Simulation summary

- SrZn2P2 (P-3m1, #164): PBEsol calculated lowest direct bandgap 0.891 eV [measured: smallest direct gap 1.89 eV (powder, diffuse reflectance)]